Mn3Co4Ge (space group I4/mmm) / HSE06 / net magnetic moment μ 2.2 μ_B/atom
nickel zirconium titanium oxide Ni2ZrTiO6 (space group R3) / PBEsol+U / net magnetic moment μ 0.4 μ_B/atom
Sc2CoIn (space group P4/mmm), -1.5% biaxial strain in the (100) plane / r2SCAN+SOC / net magnetic moment μ 0.2 μ_B/atom
gadolinium copper oxide GdCuO2 (space group P63/mmc) / PBEsol / net magnetic moment μ 1.8 μ_B/atom
europium carbide EuC2 (space group I4/mmm), +3% biaxial strain in (001), no Poisson relaxation / PBEsol / net magnetic moment μ 2.3 μ_B/atom; vs measured: unstrained EuC2 (C2/c): saturation moment per atom = 2.233 μB (ceramic, 2.5 K, vibrating sample magnetometry up to 14 T)
intermetallic RhPdAg4 (space group Pmmm) / optB86b-vdW / net magnetic moment μ 0.1 μ_B/atom
intermetallic Pt2Co3 (space group R-3m) / HISS / net magnetic moment μ 1.4 μ_B/atom
VMoO5 (space group P4/n) / HSE06+D3(BJ) / net magnetic moment μ 0.1 μ_B/atom